DFT results

Calculations on GaBP$_{2}$ in R3m with PBEsol yield an arithmetic mean of the Voigt and Reuss shear moduli of 80.40 GPa, an E$_{VRH}$ of 194.4 GPa, an elastic stiffness c11 of 211.7 GPa, an elastic stiffness c12 of 51.49 GPa and an elastic stiffness c13 of 50.57 GPa.
Calculations on titanium(III) nitride in Fm$\bar{3}$m (constrained to the ZrN lattice) with PBEsol yield a bulk modulus K of 84 GPa. As measured, unstrained TiN (rock-salt, Fm-3m) has a bulk modulus of 318 GPa.
With PET-OMat-S (machine-learned potential), we obtain for Ba$_{2}$HfMnO$_{6}$ in P4/mmm (remark: not the ground state) a mean atomic volume of 13.9 Å^3/atom.
With PBEsol, we obtain for bcc elemental tantalum (pressurized to 8 GPa) a density of electronic states g(E) within roughly 0.2 eV on either side of the Fermi level of 1.255 states/eV per atom, an average Fermi velocity of 6.398 10⁵ m/s and a melting point of 3386 K. Measurements on Ta (body-centered, Im-3m) at ambient pressure find a melting point of 3300 K (approximate value).
Calculations on Al4P3As in Amm2 (+1% biaxial strain in the (001) plane) with GFN1-xTB (tight binding) yield a mean atomic volume of 21.6 Å^3/atom.
Calculations on InGaSc$_{2}$N$_{4}$ in P3m1 (P3m1-ordered, unlike-pair fraction 30%) with MACE-MPA-0 (machine-learned potential) yield a heat of formation of -0.92 eV/atom.
With LDA, we obtain for a nanosheet of germanium(II) selenide (strained -2% along both in-plane axes) an electron affinity of 3.51 eV.
With PBE, we obtain for Pt$_{2}$NiGe$_{2}$ in Amm2 a density of electronic states g(E) within roughly 0.2 eV on either side of the Fermi level of 0.432 states/eV per atom.
Calculations on plumbous oxide in Pmn2$_{1}$ (+1.5% biaxial strain parallel to (010), zero out-of-plane strain) with rev-vdW-DF2 yield a calculated smallest direct gap of 1.889 eV. In the lab, unstrained PbO (P4/nmm) shows a smallest direct gap of 2.84 eV (300 K, optical absorption).
With PBE, we obtain for Ga$_{5}$AlSb$_{6}$ in C222 (-4.5% biaxial strain parallel to (001)) (remark: doubtful: the gap is so narrow that the bands may be crossed or inverted) a calculated smallest direct gap of 0.082 eV.
Calculations on Ti3VB4 in Pm with PET-MAD-S 1.6 (machine-learned potential) yield a heat of formation of -0.91 eV/atom.
With MACE-MPA-0+D3(BJ) (machine-learned potential), we obtain for Li$_{2}$AgCl$_{3}$ in Immm a lowest zone-center optical phonon frequency (negative if imaginary) of 31.73 cm⁻¹.
Calculations on tetrabromogermane in P$\bar{4}$3m (+3% biaxial strain parallel to (001)) with r²SCAN+D3(BJ) yield a calculated smallest direct gap of 2.897 eV.
With PBE, we obtain for HoY2Co9Al6 in P6/mmm a heat of formation of -0.43 eV/atom.
Calculations on iron trigallide in P4$_{2}$/mnm (+1.2% biaxial strain parallel to (001)) with LAK yield an average electron effective mass of 1.03 m₀.
With PBEsol, we obtain for Ag$_{2}$ZnO$_{4}$ in I4$_{1}$/amd a calculated smallest direct gap of 0.714 eV.
With PBE+D3(BJ), we obtain for Mg$_{2}$BiCl in R3m a mean atomic volume of 26.2 Å^3/atom.
With LDA, we obtain for orthorhombic germanium(II) sulfide (+1% axial strain in the [001] direction) an average electron effective mass of 0.19 m₀.
With PET-OMat-S (machine-learned potential), we obtain for Sn$_{2}$WCrS$_{8}$ in Pmm2 a lowest zone-center optical phonon frequency (negative if imaginary) of 34.55 cm⁻¹.
Calculations on Al$_{12}$As$_{9}$SbP$_{2}$ in Pm (+1.2% biaxial strain parallel to (010)) with PBE yield a cell parameter a of 7.098 angstrom, a length of lattice vector b of 8.058 angstrom, a c of 10.04 angstrom, a density of 3.417 g/cm^3, a mean nearest-neighbour (NN) spacing of 2.467 angstrom and a shortest P–neighbor distance in the first coordination shell of 2.421 angstrom.
With PBEsol, we obtain for CsKGe2Br6 in Pm (-2% uniaxial strain along [100]) an average electron effective mass of 0.51 m₀.
With rigid-ion Morse (force field), we obtain for dimagnesium silicate in P$\bar{3}$m1 (initial structure: C2/m) a ΔE (vs. Pnma phase) of 182.2 meV/atom.
With PBEsol, we obtain for MgCd$_{2}$Te$_{3}$ in P3m1 (+2.4% axial strain in the [11$\bar{2}$0] direction) an average Poisson strain of -0.841 %.
Calculations on SiGe in R$\bar{3}$m (+0.5% biaxial strain parallel to (0001)) with PBEsol yield a cell parameter a of 3.952 angstrom, a c of 19.18 angstrom, a density of 3.868 g/cm^3, a mean nearest-neighbour (NN) spacing of 2.381 angstrom, a shortest Ge–neighbor distance in the first coordination shell of 2.415 angstrom and a longest center-to-vertex distance in the Ge coordination polyhedron of 2.464 angstrom.